Within DFT-r2SCAN, CaLa3Co4Al8 (space group Cmcm, orthorhombic) is found to have a bulk modulus B_0 of 71 GPa.
Within DFT-r2SCAN, HfSn4O10(100) surface (space group Cmmm, orthorhombic) is found to have a surface energy σ of 1.28 J/m2.
NaSr5GeSe5 (space group Pm, monoclinic) was studied in DFT-r2SCAN, where its shear modulus equals 22 GPa and its Young's modulus of elasticity equals 55 GPa.
Within DFT-r2SCAN, Lu4Ta12O35Se (space group Cm, monoclinic) is found to have a net magnetization of 0.00 Bohr magnetons per atom.
Within DFT-r2SCAN, MgNiIr (space group Imma, orthorhombic) is found to have a shear modulus of 77 GPa and a Young's modulus of elasticity of 202 GPa.
η-carbide-type Ti4Ir2O (nonmagnetic calculation) was studied in DFT-r2SCAN, where its ρ equals 10.04 g/cc, its E_coh equals 6.55 eV per atom and its electronic DOS g(E_F) equals 1.07 per eV per atom.
Sr3(SO4)F4(021) surface (space group Pmma, orthorhombic) was studied in DFT-r2SCAN, where its surface energy σ equals 0.47 J/m2.
Within DFT-r2SCAN, tricobalt boride(011) surface (space group Pnma, orthorhombic) is found to have a surface energy σ of 2.69 J/m2.
Within vdW-DF3-opt2, Nb4Si2S8Cl3F3 (space group R3m, rhombohedral) is found to have a net magnetization of 0.00 Bohr magnetons per atom.
ordered Sn0.5Ge8.5As (space group R3m, rhombohedral) was studied in r²SCAN+rVV10, where its net magnetization equals 0.00 Bohr magnetons per atom.
Within DFT-r2SCAN, Ta2CN (space group I41/amd) is found to have a shear modulus of 171 GPa and a Young's modulus of elasticity of 438 GPa.
Ta3Ir4Al2Sb3 (space group P-43m) was studied in r²SCAN+rVV10, where its volume equals 19.1 A^3/atom.
ordered Hf0.25Ti0.75N(010) surface (space group Cmmm, orthorhombic) was studied in DFT-r2SCAN, where its surface energy σ equals 1.53 J/m2.
Within DFT-r2SCAN, LuNi (space group Cmcm, orthorhombic) is found to have a bulk modulus B_0 of 94 GPa.
Sr3SiO (space group Pnma) was studied in DFT-r2SCAN, where its ρ equals 3.97 g/cc, its ΔE vs. competing phases equals -19 meV atom⁻¹ and its E_coh equals 4.07 eV per atom.
The (113) surface of Mg3Rh2Cu2CdSb4 (space group P-4m2) was studied in r²SCAN+rVV10, where its surface energy σ equals 1.19 J/m2.
Within DFT-r2SCAN, lithium perrhenate (space group P-1, triclinic) is found to have a ρ of 4.95 g/cc, a ΔE vs. competing phases of -154 meV atom⁻¹ and an E_coh of 5.41 eV per atom. As measured, it has a density of 4.81 g/cm³.
LaI2Cl (space group I4/m, tetragonal) was studied in DFT-r2SCAN, where its shear modulus equals 11 GPa and its Young's modulus of elasticity equals 29 GPa.
Mn11Fe2Co25(010) surface (space group P-1, triclinic) was studied in DFT-r2SCAN, where its surface energy σ equals 2.62 J/m2.
Within DFT-r2SCAN, Cu6Al19S32 (space group P-42m) is found to have a shear modulus of 30 GPa and a Young's modulus of elasticity of 77 GPa.
TiSnO4 (space group Cmmm) was studied in DFT-r2SCAN, where its calculated band gap equals 2.21 eV.
BiAs3O6 (space group P-1, triclinic) was studied in DFT-HSE06, where its formation energy equals -1.18 eV per atom.
WGaSn (space group P4/nmm, tetragonal) was studied in DFT-r2SCAN, where its bulk modulus B_0 equals 152 GPa.
Zn2Mo3O8 (space group P63mc, hexagonal) (nonmagnetic calculation) was studied in DFT-HSE06, where its volume equals 10.9 A^3/atom. Experiment gives Zn2Mo3O8 (P63mc) a volume of 11.06 Å³/atom (293 K, diffraction).